With GW (G₀W₀@r2SCAN), we obtain for calcium zinc phosphide (CaZnP) in C2/m (uniaxial strain ε = +2% along [010]) a computed smallest direct gap of 1.428 eV.
Calculations on CdAs₂ (cadmium diarsenide) in I4₁22 (-2.25% axial strain along [110] at fixed cross-section) with HSE06 yield a computed smallest direct gap of 1.488 eV, an energy relative to the unstrained structure of 3.246 meV atom⁻¹ and a uniaxial stress (+ tensile, − compressive) of -1.841 GPa.
With PBEsol, we obtain for Na₂CuBi intermetallic in Cmcm a computed smallest direct gap of 0.460 eV.
In the lab, unstrained GaInP2 (alloy, F-43m) shows a band gap of 1.9 eV (295 K). Calculations on CuAu-type GaInP₂ (uniaxial strain ε = -1% along [001]) with PBEsol yield a computed smallest direct gap of 0.922 eV.
In the lab, Si (Fd-3m) shows a smallest direct gap of 3.48 eV. Calculations on Si (elemental silicon) in P2₁/m with HSE12s yield a computed smallest direct gap of 0.754 eV.
Measurements on unstrained FeSi2 (β, Cmce) find a smallest direct gap of 0.89 eV (85 K, optical measurements). Calculations on FeSi2 in P42/mnm (on the lattice of FeGe2) with rVV10 yield a computed smallest direct gap of 0.943 eV.
When LiF (Fm-3m) is measured, the band gap is 14.4 eV. With DD-r2SCANH, we obtain for zinc-blende LiF in F-43m a computed smallest direct gap of 14.15 eV.
With HSE06+D3(BJ), we obtain for SeO₂ (selenious anhydride) in P4₂/mbc (biaxially strained by -3% in the (001) plane, cell otherwise fixed) a computed smallest direct gap of 5.351 eV, an energy relative to the unstrained structure of 5.818 meV atom⁻¹ and a mean in-plane normal stress in the tension-positive convention of -2.421 GPa.